ordered Sc₀.₅Al₁.₅YN₃ in P3m1, trigonal by MACE-MPA-0 (machine-learned potential) (remark: without LO-TO splitting) -> highest Γ-point phonon frequency 752 cm⁻¹
GeN₂Zn in R3̄m, rhombohedral by DFT (r2SCAN) -> effective mass of electrons 0.35 m₀
PtPdTe4 in P2/m by DFT-PBEsol -> electronic DOS in a window of about ±0.2 eV centered on the Fermi energy 0.451 states/eV per atom
NiRuSi₂ in P4/mmm, tetragonal, pressurized to 3 GPa by PET-OMat-S (machine-learned potential) -> mean atomic volume 11.8 Å³/atom
Al₂GaO₆Sc in R3, rhombohedral, biaxially strained by +1% in the (0001) plane by DFT-PBEsol -> mean atomic volume 9.6 Å³/atom
Br₃Li₆N in I4/m, tetragonal, starting from the monoclinic Cm structure by SevenNet-l3i5+D3(BJ) (machine-learned potential) -> E_form -1.22 eV/atom
BiNa₆P in P6̄m2, hexagonal by DFT-PBE (remark: without LO-TO splitting) -> highest Γ-point phonon frequency 210 cm⁻¹
C₃Ge₂Si₃Sn₂ in R3m, rhombohedral, biaxially strained by +2% in the (0001) plane by BLYP (remark: doubtful: the k-mesh, or the interpolation on it, may be too coarse) -> electronic DOS in a window of about ±0.2 eV centered on the Fermi energy 0.078 states/eV per atom
Al6P3As2Sb in Cm by DFT (r2SCAN) -> ⟨d⟩ from the Al site to its 4 NNs 2.451 Å
SiO2 in P6222 by WC (remark: doubtful) -> reciprocal of the direction-averaged inverse hole effective mass 2.586 m₀
C₂Ge₂PbSi₃ in Cmm2, orthorhombic, -3% [001] uniaxial strain by DFT (r2SCAN) -> unit cell dimension a 6.396 Å, lattice constant b 7.981 Å, unit-cell edge length c 5.211 Å, crystal density 5.753 g/cm³, mean distance to the closest neighbouring atom 2.103 Å, smallest first-neighbour distance of lead 2.502 Å
FeCr2O4 in Fd-3m, -1% uniaxial strain along [110] by DFT-PBEsol -> crystal density 5.275 g/cm³, mean distance to the closest neighbouring atom 1.953 Å, smallest first-neighbour distance of oxygen 1.943 Å, first-shell O bond distance (max.) 1.984 Å, average strain perpendicular to the loading direction 0.334 % [lab value: unstrained FeCr2O4 (Fd-3m): density 5000 kg/m³]
ordered GaP₀.₂₅As₀.₇₅ in Pmm2, orthorhombic, in the unit cell of Al₄PAs₃ by DFT-PBE -> computed minimum direct band gap 0.501 eV [lab value: GaP0.25As0.75 (alloy, F-43m): band gap 1.72 eV (film, photoluminescence)]
Co₃PtSi₄ in R3, rhombohedral by MACE-MPA-0 (machine-learned potential) -> bulk modulus K 229 GPa
ordered In₀.₂Ga₀.₈As₀.₆Sb₀.₄ in Cm, monoclinic by DFT-PBEsol -> mean atomic volume 26.0 Å³/atom
wurtzite SiGe in P63mc by DFT-PBE -> longitudinal wave velocity of the polycrystalline aggregate 6.236 km s⁻¹, isotropic aggregate VS 3.823 km s⁻¹, elastic-constant Debye temperature TD 448.9 K
theta-Al₂Cu in I4/mcm, tetragonal by MACE-MPA-0 (machine-learned potential) -> mean atomic volume 14.9 Å³/atom [lab value: volume 14.96 Å³/atom (diffraction)]
CaNb₂O₆Ta in Amm2, orthorhombic, biaxially strained by -4.5% in the (100) plane by CHGNet 0.3.0 (machine-learned potential) (remark: doubtful: it relaxed to a cell whose proportions differ from the given one's by over 8%) -> strain energy per atom 46.48 meV atom⁻¹, average of the two in-plane principal stresses (tension taken as positive) -13.06 GPa
zinc-blende AsGa in F4̄3m, cubic, biaxially strained by -1% in the (001) plane by rev-vdW-DF2 -> computed band gap 0.20 eV [lab value: unstrained AsGa (cubic, F-43m): band gap 1.42 eV (direct)]
ordered K₀.₅Li₀.₅HS in P4̄m2, tetragonal, pressurized to 8 GPa by DFT (r2SCAN) -> effective mass of electrons 0.34 m₀
Ge₂InScTe₅ in P3m1, trigonal, pressurized to 4 GPa by optB88-vdW -> electronic DOS in a window of about ±0.2 eV centered on the Fermi energy 0.415 states/eV per atom
zinc-blende GaP in F-43m, on the lattice of AlP by DFT (LDA) -> average high-frequency dielectric constant 10.87, polarization-averaged long-wavelength refractive index 3.296, ne − no 0.000 [lab value: unstrained GaP (F-43m): electronic permittivity 9.1 (optical dielectric constant), refractive index 3.31 (typical value)]
Si₁₁Sn in R3, rhombohedral, in the unit cell of GeSi₁₁ by PET-OMat-S (machine-learned potential) -> elastic modulus C44 46.20 GPa
O₃Pb₂Zn in P4mm, tetragonal by rev-vdW-DF2 -> mean atomic volume 17.9 Å³/atom
L12 In₃Y by DFT-PBEsol (remark: without LO-TO splitting) -> highest Γ-point phonon frequency 166 cm⁻¹
O₆RuSr₂Zr in C2/m, monoclinic by DFT-PBEsol -> mean atomic volume 12.8 Å³/atom
ordered W₀.₅Mo₀.₅Si₂ in P2, monoclinic, biaxially strained by +1% in the (001) plane by DFT-PBEsol -> computed band gap 0.00 eV
CdMnSeTe in Cm, +1.5% uniaxial strain along [100] by SevenNet-l3i5 (machine-learned potential) -> mean atomic volume 30.8 Å³/atom
Cu2ZnGeTe4 in I-42m, +1.5% uniaxial strain along [001] by DFT (r2SCAN) -> mean atomic volume 27.3 Å³/atom
Tl3Ga3Se4Te2, sheet by DFT (r2SCAN) (remark: doubtful) -> ionization potential 5.98 eV
Cu₂Li₃O₆Sb in C2/m, monoclinic by PET-OMat-S (machine-learned potential) -> bulk modulus K 89 GPa
ordered Sc₀.₆Al₀.₄N in C2/m, monoclinic, biaxially strained by -3% in the (100) plane by PET-OMAD-S (machine-learned potential) -> strain energy per atom 28.53 meV atom⁻¹, average of the two in-plane principal stresses (tension taken as positive) -15.82 GPa